With PBEsol, we obtain for ordered Ge0.1Si0.9 (Cm) (ε_[010] = +2%, uniaxial) a lattice parameter a of 12.76 Å, a b of 3.941 Å, a cell length c of 9.413 Å, a ρ_calc of 2.632 g/cm³, an avg. NN distance rNN of 2.358 Å and a shortest Ge–neighbor distance in the first coordination shell of 2.399 Å.
With PBEsol, we obtain for InAuNiSn (P3m1) a lattice parameter a of 4.127 Å, a cell length c of 5.207 Å, a ρ_calc of 10.58 g/cm³ and an avg. NN distance rNN of 2.612 Å.
Calculations on ScAl4BN6 (P3m1) with PBEsol yield a lattice parameter a of 3.094 Å, a cell length c of 14.98 Å, a ρ_calc of 3.313 g/cm³, an avg. NN distance rNN of 1.825 Å, a shortest B–neighbor distance in the first coordination shell of 1.477 Å and a d_max from B to its first coordination shell of 1.477 Å.
Calculations on Li2Ni3Si (P4332) with PBE yield a lattice parameter a of 6.672 Å.
With PBE, we obtain for dilithium carbonate (Li2CO3) (P63/mcm) a lattice parameter a of 4.642 Å, a cell length c of 5.371 Å, a ρ_calc of 2.448 g/cm³ and an avg. NN distance rNN of 1.587 Å. As measured, Li2CO3 (monoclinic, C2/c) has a density of 2.11 g/cm³.
Calculations on a sheet of In4TeSe2S with LDA yield a lattice parameter a of 3.979 Å, a b of 6.852 Å, an avg. NN distance rNN of 2.591 Å and a geometric thickness (center to center of the outermost atoms) of 5.510 Å.
With PBEsol, we obtain for Sr3ZrSn2O9 (Cmmm) ((010)-plane biaxial strain: +2%) a lattice parameter a of 5.885 Å, a b of 17.07 Å, a cell length c of 4.184 Å, a ρ_calc of 5.812 g/cm³, an avg. NN distance rNN of 2.202 Å and a shortest Sr–neighbor distance in the first coordination shell of 2.775 Å.
Calculations on SrAg2Si2 (I4/mmm) (at 4 GPa) with PBE yield a lattice parameter a of 4.335 Å, a cell length c of 10.39 Å, a ρ_calc of 6.111 g/cm³, an avg. NN distance rNN of 2.621 Å, a shortest Ag–neighbor distance in the first coordination shell of 2.604 Å and a d_max from Ag to its first coordination shell of 2.604 Å. In experiments on SrAg2Si2 (I4/mmm) at ambient pressure, a = 4.38, c = 10.48 Å. In experiments on SrAg2Si2 (ThCr2Si2 type, I4/mmm) at ambient pressure, the density is 5.94 g/cm³ (X-ray density, X-ray diffraction).
Calculations on V2Sn3S8Se2 (P3m1) ((0001)-plane biaxial strain: -3%) with PBE+D3(BJ) yield a lattice parameter a of 3.451 Å, a cell length c of 29.11 Å, a ρ_calc of 4.825 g/cm³, an avg. NN distance rNN of 2.492 Å, a shortest Sn–neighbor distance in the first coordination shell of 2.523 Å and a d_max from Sn to its first coordination shell of 2.649 Å.
With rev-vdW-DF2, we obtain for CuCl2 (Pnnm) (-1% biaxial strain in the (010) plane) a lattice parameter a of 3.785 Å, a b of 10.90 Å, a cell length c of 3.250 Å, a ρ_calc of 3.328 g/cm³, an avg. NN distance rNN of 2.262 Å and a shortest Cu–neighbor distance in the first coordination shell of 2.262 Å. In the lab, unstrained CuCl2 (C2/m) shows a density of 3.39 g/cm³ (293 to 298 K).
Calculations on C54 TiSi2 (Fddd) (+2.4% uniaxial strain along [010]) with PBE yield a lattice parameter a of 4.796 Å, a b of 8.460 Å, a cell length c of 8.553 Å, a ρ_calc of 3.983 g/cm³, an avg. NN distance rNN of 2.543 Å and a shortest Si–neighbor distance in the first coordination shell of 2.534 Å. When TiSi2 (Fddd) is measured, a = 4.8, b = 8.268, c = 8.552 Å (diffraction, on the paper's own axes). When unstrained TiSi2 (C54, Fddd) is measured, the density is 4.126 g/cm³ (X-ray).
With PBEsol, we obtain for 24R-carborundum ((0001)-plane biaxial strain: -1.5%) a lattice parameter a of 3.035 Å, a cell length c of 60.64 Å, a ρ_calc of 3.304 g/cm³, an avg. NN distance rNN of 1.866 Å, a shortest Si–neighbor distance in the first coordination shell of 1.865 Å and a d_max from Si to its first coordination shell of 1.890 Å. As measured, unstrained SiC (27R, R3m) has a = 3.08, c = 68 Å. As measured, unstrained SiC (hexagonal, P63mc) has a density of 3.21 g/cm³ (293 K).